| formula | symmetry | case | observed | theory | remark | result |
|---|---|---|---|---|---|---|
| ZrGeSi2O8 | Pm | - | - | HSE06@PBE | - | computed lowest direct bandgap 3.548 eV |
| TiMo | Cmmm | +3.38% shear strain between [100] and [010] | - | EAM (force field) | doubtful: it relaxed to a cell whose proportions differ from the given one's by over 8% | E(ε) − E(0) 5.505 meV per atom; τ 3.166 GPa |
| copper (Cu) | Fm-3m | - | bulk modulus = 140 GPa (293 K, soft) | DFT (LDA) | - | B_0 189 GPa |
| NbTi2Si2Ge | P2/m | (001) in-plane biaxial strain of +1.5% | - | DFT (r2SCAN) | - | a 2.995 Å; b lattice parameter 3.767 Å; c 8.440 Å; mass density 5.564 g/cm^3; avg. NN distance r_NN 2.590 Å; shortest bond length from Si to its first coordination sphere 2.568 Å |
| CoCuAl2 | R3m | (10-10) in-plane biaxial strain of +2% | - | EAM (force field) | - | mean atomic volume 14.3 Å^3/atom |
| HfMoN2 | P-6m2 | -0.8% uniaxial strain along [1-100] | - | DFT-PBEsol | - | a 3.589 Å; c 4.387 Å; mass density 10.19 g/cm^3; avg. NN distance r_NN 2.076 Å; shortest bond length from Hf to its first coordination sphere 2.077 Å; distance from Hf to its farthest first-shell neighbor 2.193 Å |
| CoNiCu2 | Imm2 | under uniaxial strain of +3% in the [001] direction | - | WC | - | D(E) averaged from about 0.2 eV below to about 0.2 eV above E_F 1.109 states/eV per atom; Fermi-surface average of v_F 2.425 10⁵ m/s; spin polarisation near the Fermi level -66.16 %; largest local magnetic moment (spin contribution) 1.568 μ_B |
| NbP | P-6m2 | - | NbP (I41md): highest zone-centre phonon = 391 cm⁻¹ (single crystal, Raman at room temperature) | DFT-PBEsol | without LO-TO splitting | maximum zone-center phonon frequency (no LO-TO splitting) 369 1/cm |
| GeSi2C2Sn | Imm2 | - | - | DFT-PBEsol | - | a 3.110 Å; b lattice parameter 11.40 Å; c 4.980 Å; mass density 5.106 g/cm^3; avg. NN distance r_NN 2.043 Å; shortest bond length from Ge to its first coordination sphere 2.451 Å |
| ScFeGe | P-62m | -1% biaxial strain in the (10-10) plane | - | DFT (LDA) | - | magnetic moment per atom 0.49 Bohr magnetons per atom |
| SrCo2P2 | I4/mmm | - | - | DFT (r2SCAN) | - | D(E) averaged from about 0.2 eV below to about 0.2 eV above E_F 0.547 states/eV per atom; spin polarisation near the Fermi level 31.75 %; largest local magnetic moment (spin contribution) 0.451 μ_B |
| MnNiSb6 | C2/m | - | - | DFT-PBEsol | - | D(E) averaged from about 0.4 eV below to about 0.4 eV above E_F 0.452 states/eV per atom; spin polarisation near the Fermi level -60.30 %; largest local magnetic moment (spin contribution) 1.256 μ_B |
| Rb4Br3Cl | Im-3m | - | - | DFT (LDA) | - | directionally averaged hole effective mass (harmonic mean) 1.028 m_0 |
| TiGeO4 | F-43m | - | - | rigid-ion Morse (force field) | - | mean atomic volume 22.0 Å^3/atom |
| TiWO5 | I4mm | at 6 gigapascals | - | hybrid DFT (HSE06) | - | computed lowest direct bandgap 2.120 eV |
| V3Co | Pm-3n | - | - | DFT-PBE | - | mean atomic volume 12.5 Å^3/atom |
| GaAlAs2 | P3m1 | +2% biaxial strain parallel to (0001), zero out-of-plane strain | - | AM05 | - | computed lowest direct bandgap 0.487 eV |
| WTi3Si2Ge2 | Pm | (001) in-plane biaxial strain of -1.2% | - | DFT (r2SCAN) | - | mean atomic volume 15.1 Å^3/atom |
| GdYN2 | P-6m2 | at 15 gigapascals | - | DFT-PBEsol | - | a 3.884 Å; c 4.776 Å; mass density 7.297 g/cm^3; avg. NN distance r_NN 2.242 Å; shortest bond length from N to its first coordination sphere 2.242 Å; distance from N to its farthest first-shell neighbor 2.388 Å |
| HfZr2GeO8 | Pmm2 | - | - | HSEsol | - | computed lowest direct bandgap 2.213 eV |
| TiMoN2 | P-6m2 | on the lattice of ZrMoN2 | - | DFT-PBEsol | - | D(E) averaged from about 0.2 eV below to about 0.2 eV above E_F 0.512 states/eV per atom; Fermi-surface average of v_F 3.694 10⁵ m/s |
| TaSiC2 | P3m1 | (10-10) in-plane biaxial strain of -0.5% | - | SevenNet-l3i5 (machine-learned potential) | - | mean atomic volume 12.3 Å^3/atom |
| GaAl2BN4 | Pm | - | - | PET-OMat-S (machine-learned potential) | - | mean atomic volume 9.7 Å^3/atom |
| zinc-blende aluminium phosphide | - | - | smallest direct gap = 3.62 eV (experimental value from Madelung's handbook) | GW (G0W0 from PBE) | - | computed lowest direct bandgap 4.123 eV |